Compound & Space group & Functional & Volume [Å³ per atom] & measured \\
\hline
fluorite-type Al₂Cu & Fm-3m, no. 225 & GGA-PBEsol & 16 & Al2Cu (I4/mcm): volume = 14.96 Å³/atom (diffraction) \\
CdZn₂S₃ & P3m1, no. 156 & DFT-LDA & 20 & - \\